First-principles data

## AgCdPt3 in P2/m
vdW-DF3-opt2 results
volume per atom: 16 Å^3/atom

## Si4Ta3 in I4/mmm
HISS+SOC results
volume per atom: 15 Å^3/atom

## B19 IrMo in Pmma, +2% biaxial strain in the (001) plane
HSE06 hybrid DFT results
volume per atom: 15 Å^3/atom
measured: unstrained IrMo (Pmma): volume 14.64 Å³/atom (diffraction)

## Ag2GeInSr in Imm2
PET-OMat-S (machine-learned potential) results
volume per atom: 24 Å^3/atom

## CIn2S in I-42d
WC results
volume per atom: 20 Å^3/atom

## ordered Hf0.5Zr0.5Pd2 in Cmmm
DFT-LDA results
volume per atom: 16 Å^3/atom

## ordered In0.5Ga0.5As in P3m1
SCAN results
volume per atom: 26 Å^3/atom

## L12 GeMn3 in Pm-3m, +2.4% uniaxial strain along [001]
r2SCAN meta-GGA results
volume per atom: 14 Å^3/atom

## HSbSrZn in P3m1
DFT (PBEsol) results
volume per atom: 20 Å^3/atom

## BaGa4La in P6/mmm
HSE06 hybrid DFT results
volume per atom: 26 Å^3/atom

## AsNiSb in P21/c
PET-OMAD-S (machine-learned potential) results
volume per atom: 18 Å^3/atom

## PtRuW2 in Pmmm
r2SCAN meta-GGA results
volume per atom: 15 Å^3/atom